Computed values

r²SCAN gives Ge7Si25 in No. 1 a calculated band-gap energy of 0.73 eV.
HSE predicts that MgIn10O16 in No. 160 has a calculated band-gap energy of 2.49 eV.
r²SCAN gives Ca2PtO4 in No. 139 a calculated band-gap energy of 0.00 eV.
HSE gives KBaPSe4 in No. 62 a calculated band-gap energy of 2.05 eV.
r²SCAN gives NaCl-type BaPo a calculated band-gap energy of 1.84 eV.
DD-RSH-CAM with spin-orbit coupling predicts that NbSb3O7 in No. 2 has a calculated band-gap energy of 4.77 eV.
TASK gives ZnIn2GeN4 in No. 121 a calculated band-gap energy of 1.30 eV.
DD-RSH-CAM with spin-orbit coupling gives AgMgGaTe3 in No. 20 a calculated band-gap energy of 1.96 eV.
HSE gives Mn3TeO6 in No. 148 a calculated band-gap energy of 2.51 eV. As measured, it has a band gap of 2.6 eV (powder, UV-vis diffuse reflectance).
DD-r2SCANH with spin-orbit coupling predicts that ordered Ge0.125Si0.875 in No. 215 has a calculated band-gap energy of 0.91 eV.
HSE predicts that YZnPO in No. 129 has a calculated band-gap energy of 2.04 eV.
HSE gives K2CO3 in P63/mmc a calculated band-gap energy of 5.30 eV.
HSE06 with spin-orbit coupling predicts that ZnGaSnSb3 in No. 122 has a calculated band-gap energy of 0.36 eV.
G0W0 with spin-orbit coupling predicts that CdGaON in No. 29 has a calculated band-gap energy of 1.86 eV.
r²SCAN predicts that Zr5N2 in No. 15 has a calculated band-gap energy of 0.00 eV.
HSE predicts that AgZnInSe3 in No. 20 has a calculated band-gap energy of 1.25 eV.